Simulation summary

| formula | space group | case | theory | mean atomic volume [Å3/atom] | lab value |
|---|---|---|---|---|---|
| half-Heusler AuCaBi | - | - | r2SCAN meta-GGA | 27.5 | volume 26.80 Å³/atom (diffraction) |
| CaCdAl4 | F-43m | - | AM05 | 20.1 | - |
| Cd5SSe2Te2 | #160 | - | r2SCAN meta-GGA | 24.4 | - |
| AgSc2AsSe2 | #119 | +2% uniaxial strain along [100] | vdW-DF3-opt2 | 27.5 | - |
| Sc3In2AgSe8 | R3m | - | MACE-MPA-0 (machine-learned potential) | 26.3 | - |
| TiTaCo2Ge2 | #99 | - | DFT (PBEsol) | 13.7 | - |
| GaN | #160 | -0.8% biaxial strain in the (0001) plane | Tersoff (force field) | 11.3 | unstrained GaN (P63mc): volume 11.52 Å³/atom (diffraction) |
| Y2ZrScP2 | #71 | - | DFT-LDA | 19.6 | - |